First-principles data

YInN$_{2}$ (C2/m); SevenNet-l3i5+D3(BJ) (machine-learned potential); B$_{0}$ 160 GPa
NiSn$_{2}$ (Fmmm); SevenNet-0 (machine-learned potential); elastic tensor component C$_{44}$ 6.72 GPa; largest normal-mode wavenumber at the simulation cell's Brillouin-zone center 132.8 1/cm; Voigt-Reuss-Hill Poisson ratio ν$_{VRH}$ 0.441; longitudinal sound speed in the polycrystalline material 3.729 km/s; S-wave velocity of the polycrystalline material 1.210 km/s; Θ$_{D}$ (elastic) 153.4 K
CaLiBi (P6$_{3}$/mmc); rev-vdW-DF2; elastic tensor component C$_{44}$ 28.34 GPa; Voigt-Reuss-Hill Poisson ratio ν$_{VRH}$ 0.183; longitudinal sound speed in the polycrystalline material 3.560 km/s; S-wave velocity of the polycrystalline material 2.218 km/s; Θ$_{D}$ (elastic) 244.1 K
Ba$_{2}$LaSbO$_{6}$ (R$\bar{3}$), (0001) plane strained biaxially by -1.5%, remaining dimensions unchanged; rSCAN; m$_{e}$* 0.69 m₀
RbFeF6 (R-3m), on the lattice of RbRuF6; r2SCAN; Hill-averaged shear modulus G$_{H}$ 6.24 GPa; modulus of elasticity (Hill average) 16.07 GPa; elastic tensor component C$_{11}$ 25.30 GPa; elastic tensor component C$_{12}$ 9.23 GPa; elastic tensor component C$_{13}$ 3.79 GPa; elastic tensor component C$_{33}$ 28.89 GPa
Zr$_{4}$GaSi (I422); HSE06; elastic tensor component C$_{33}$ 240.9 GPa; elastic tensor component C$_{44}$ 99.88 GPa; Voigt-Reuss-Hill Poisson ratio ν$_{VRH}$ 0.223; longitudinal sound speed in the polycrystalline material 5.995 km/s; S-wave velocity of the polycrystalline material 3.582 km/s; Θ$_{D}$ (elastic) 436.0 K
Pt2Si3 (P63/mmc), +2% biaxial strain in the (10-10) plane; MS1; atomic volume 16.0 Å3/atom
Hg$_{3}$Zn$_{3}$S$_{2}$Se$_{4}$ (Cm); MACE-MPA-0 (machine-learned potential) (remark: without LO-TO splitting); highest optical phonon frequency at Γ 270 1/cm
MgHg3S2Se2 (R3m); MACE-MPA-0 (machine-learned potential); ΔH$_{f}$ -0.45 eV per atom
CaNiO$_{2}$ (P4/mmm), P = 8 GPa; PBEsol; DOS within ~0.2 eV of E$_{F}$ 0.579 states/eV per atom
Sr2Y2O2S3 (C2/m), on the lattice of Sr2Bi2O2S3; LDA; calculated energy band gap 2.05 eV
Ag$_{2}$S$_{3}$ (R$\bar{3}$m), P = 2.5 GPa; rVV10; atomic volume 18.3 Å3/atom
KCaTa2O6 (Fm-3m); MS2; calculated energy band gap 0.00 eV
Si$_{5}$Sn (Cmmm); OFR2; DOS within ~0.2 eV of E$_{F}$ 0.472 states/eV per atom
copper(II) selenite (P2$_{1}$/m); r2SCAN; magnetic moment 0.14 Bohr magnetons per atom; vs expt.: CuSeO3 (Pnma): saturation moment per atom = 0.14 μB (powder, magnetometry)
KGdTe$_{2}$ (R$\bar{3}$m); MACE-MPA-0 (machine-learned potential); B$_{0}$ 27 GPa
GdCdAsO (P4/nmm), -0.8% biaxial strain parallel to (001); r²SCANh; maximum spin magnetic moment on a single atom 6.783 μB
Ta5MoSi2 (P-4m2); PBEsol; DOS within ~0.2 eV of E$_{F}$ 0.864 states/eV per atom
Pt2Ni3Pb4 (P3m1), at 3 GPa; PBEsol; atomic volume 18.2 Å3/atom
WMo$_{2}$Te$_{6}$ (C2/m); r²SCAN+rVV10; minimum first-shell distance around Mo 2.591 angstrom; longest center-to-vertex distance in the Mo coordination polyhedron 3.127 angstrom
MnGaAl$_{3}$ (Imma), AFM stacking of FM (110) layers; LDA (remark: doubtful: it includes the strain energy of another functional's geometry); energy relative to the FM-initialized state -1.43 meV per Mn atom
Mg$_{2}$Cu$_{5}$O$_{7}$ (Imm2); PBEsol; ΔH$_{f}$ -1.07 eV per atom
AgCd$_{2}$InS$_{4}$ (Cm); PBEsol; ΔH$_{f}$ -0.52 eV per atom
Bi$_{5}$SiS$_{4}$ (I4/m); rVV10; DOS within ~0.2 eV of E$_{F}$ 0.590 states/eV per atom
La$_{4}$Ir$_{3}$Ge (Pmm2), P = 1.5 GPa; PBEsol; atomic volume 23.5 Å3/atom
Hf$_{4}$Fe$_{3}$Ir (P4/mmm); HSE06; magnetic moment 0.57 Bohr magnetons per atom
mercury(I) sulfate (P2/c), -1.6% uniaxial deformation along [010]; rev-vdW-DF2; atomic volume 16.9 Å3/atom; vs expt.: unstrained Hg2SO4 (P2/c): volume = 16.59 Å³/atom (295 K, diffraction)
MgPb$_{2}$I$_{6}$ (C2/m); r²SCAN+rVV10; m$_{e}$* 0.45 m₀
MgRh$_{4}$CoGa$_{2}$ (P4/mmm), +2.4% [001]/[110] shear strain; MACE-MPA-0 (machine-learned potential); strain energy per atom 2.540 meV atom⁻¹; shear stress 2.429 GPa
K$_{2}$SF$_{2}$Cl$_{4}$ (I4/mmm); SevenNet-l3i5 (machine-learned potential) (remark: without LO-TO splitting); highest optical phonon frequency at Γ 484 1/cm
Zr$_{3}$VO (Cmcm), FM; HSE06; maximum spin magnetic moment on a single atom 2.275 μB
Pt$_{5}$CuP (P4/mmm), constrained to the Pt$_{5}$AgP lattice; PBEsol; DOS within ~0.2 eV of E$_{F}$ 0.817 states/eV per atom; Hill-averaged shear modulus G$_{H}$ 63.10 GPa; modulus of elasticity (Hill average) 171.1 GPa; elastic tensor component C$_{11}$ 267.8 GPa; elastic tensor component C$_{12}$ 188.5 GPa; elastic tensor component C$_{13}$ 150.5 GPa